Simulation summary

DFT-PBE gives a slab model of the (110) surface of FePt (~11 Å thick ({100} of the parent cubic lattice)) (remark: doubtful) a spin polarization near E_F of -43.86 %. DFT (LDA) predicts that a neutral Co-on-Mn antisite in TiCo2Mn [Fm-3m] (32-atom cell) has a spin polarization near E_F of -2.36 % and a maximum site-projected spin moment of 2.799 μ_B. DFT-PBE gives a neutral Si-on-Cu antisite defect (Si_Cu) in Cu2CoSiS4 [I-42m, no. 121] (32-atom host supercell) (remark: not the ground state) a spin polarization near E_F of -85.02 %, a total spin magnetic moment of the cell of 9 μ_B and a maximum site-projected spin moment of 1.811 μ_B. DFT-PBE gives Ga substituting for Fe in a sheet of FeI2 (under +0.5% of biaxial strain in its plane, 14.3% Ga) (remark: not the ground state) a spin polarization near E_F of -88.39 %, a total spin magnetic moment of the cell of 23 μ_B and a maximum site-projected spin moment of 3.339 μ_B. r²SCAN+rVV10 predicts that a sheet of VSnSe4 [C2/m] (2 layers) (remark: doubtful) has a spin polarization near E_F of 64.32 %. DFT-PBEsol predicts that the (10-10) surface of L11 NiCu [R-3m] (5.7 Å film) (remark: doubtful) has a spin polarization near E_F of -45.62 %. DFT-PBEsol gives a (0001) film of Ce2O3 (about 12 Å thick, with Se for the outermost O) a spin polarization near E_F of 62.23 % and a maximum site-projected spin moment of 0.789 μ_B. Experimentally, Fe3Ga (Fm-3m) has an ordered moment of 2.5 μB (for Fe). DFT-PBEsol predicts that L12 Fe3Ga [Pm-3m, no. 221] has a spin polarization near E_F of -23.22 % and a maximum site-projected spin moment of 2.307 μ_B. DFT (r2SCAN) gives the (110) face of B2 CoFe (11.9 Å thick film) (remark: doubtful) a spin polarization near E_F of -30.28 %. DFT-PBE predicts that Mn2Co3Ni3 [P-4m2, no. 115] (remark: doubtful) has a spin polarization near E_F of -4.53 %. DFT-PBEsol predicts that Co substituting for Ni (Co_Ni) in Fe2Ni [P-3m1, no. 164] (1 of 9 replaced) (remark: doubtful) has a spin polarization near E_F of -36.15 %. vdW-DF2 predicts that Pb substituting for Ge (site 1 of 2) in Mn6Ni16Ge7 [Fm-3m] (1 in 7) (remark: doubtful: the average over energy may be far from the value at the Fermi level itself, and can even change the other way) has a spin polarization near E_F of -15.07 %. DFT-PBE predicts that the (110) face of FeCo4 [I4/mmm, no. 139] (3.5 Å thick film) has a spin polarization near E_F of -74.01 % and a maximum site-projected spin moment of 2.882 μ_B. DFT-PBE predicts that inverse Heusler Mn2CoSi (remark: doubtful: the average over energy may be far from the value at the Fermi level itself, and can even change the other way) has a spin polarization near E_F of 76.63 %. DFT-PBEsol gives the (0001) face of RuCo2 [P-3m1, no. 164] (6.1 Å thick film) (remark: not the ground state) a spin polarization near E_F of -24.61 % and a maximum site-projected spin moment of 1.226 μ_B. DFT-PBEsol gives the (100) face of O'3-NaNiO2 (7.5 Å thick film) (remark: doubtful: the average over energy may be far from the value at the Fermi level itself, and can even change the other way) a spin polarization near E_F of -50.30 %. DFT (LDA) predicts that the (111) face of L12 PtFe3 (8.6 Å thick film) has a spin polarization near E_F of -56.81 % and a maximum site-projected spin moment of 2.772 μ_B. WC predicts that substitutional Fe (Fe_Ag) in Ag (1 of 27 replaced) has a spin polarization near E_F of -27.19 %, a total spin magnetic moment of the cell of 2.67 μ_B and a maximum site-projected spin moment of 3.137 μ_B. DFT-PBEsol gives a neutral Al vacancy in Co2FeAl [Fm-3m] (32-atom cell) (remark: doubtful: the average over energy may be far from the value at the Fermi level itself, and can even change the other way) a spin polarization near E_F of -4.61 %. DFT-PBEsol gives Au substituting for Co (Au_Co) (next to 2 Co, 4 Fe and 6 Ni) in Fe2Co3Ni3 [P-4m2, no. 115] (1 of 12 replaced) (remark: doubtful: the average over energy may be far from the value at the Fermi level itself, and can even change the other way) a spin polarization near E_F of -46.38 %. DFT-PBEsol predicts that the (001) face of alpha-Fe (7.0 Å thick film) (remark: doubtful) has a spin polarization near E_F of -24.24 %. DFT-PBEsol predicts that the (11-20) surface of FeCo3 [P-6m2] (3.7 Å film) (remark: doubtful) has a spin polarization near E_F of -73.33 %. DFT-PBE gives a slab model of the (110) surface of FeRh (thickness ≈ 11 Å, Mg substituted for the outermost Fe) a spin polarization near E_F of -38.47 % and a maximum site-projected spin moment of 3.205 μ_B. DFT-PBE predicts that the (111) face of awaruite (Ni3Fe) (8.1 Å thick film) (remark: doubtful) has a spin polarization near E_F of -63.37 %. DFT-PBEsol predicts that FeCo6 [R-3, no. 148] has a spin polarization near E_F of -49.70 % and a maximum site-projected spin moment of 2.475 μ_B. DFT (r2SCAN) gives a sheet of NiGaS2Br2 [Pmm2] (1 layer) a spin polarization near E_F of 62.07 %. DFT-PBE predicts that the (110) face of Fe2CoPd [P4/mmm, no. 123] (5.7 Å thick film) (remark: doubtful) has a spin polarization near E_F of -61.05 %. DFT-PBEsol predicts that the (110) face of tetrataenite (NiFe) (8.7 Å thick film) (remark: doubtful) has a spin polarization near E_F of -53.59 %. r²SCAN+rVV10 predicts that a neutral Cr-on-Fe antisite defect (Cr_Fe) in CrFeB4 [P-6m2, no. 187] (24-atom host supercell) (remark: doubtful: the k-mesh, or the interpolation on it, may be too coarse) has a spin polarization near E_F of 3.42 %, a total spin magnetic moment of the cell of 3.098 μ_B and a maximum site-projected spin moment of 0.654 μ_B. DFT-PBEsol gives Fe substituting for Cu (Fe_Cu) in CuCr2Se4 [I4_1/amd, no. 141] (1 of 4 replaced) a spin polarization near E_F of 30.09 %, a total spin magnetic moment of the cell of 24.7 μ_B and a maximum site-projected spin moment of 2.838 μ_B. DFT-PBEsol predicts that BaSrZrRuO6 [Pmmm, no. 47] has a spin polarization near E_F of -9.51 %. DFT-PBEsol predicts that the (11-20) face of CoNi [R-3m, no. 166] (7.3 Å thick film) (remark: doubtful) has a spin polarization near E_F of -70.42 %.